Computed values

According to HSE06@PBE, In2GaAlN4 in Pc has a theoretical smallest direct gap of 1.994 eV. According to GW (G0W0@PBEsol), B3 magnesia has a theoretical smallest direct gap of 5.791 eV. Experiment gives MgO (Fm-3m) a band gap of 7.77 eV (reflectance).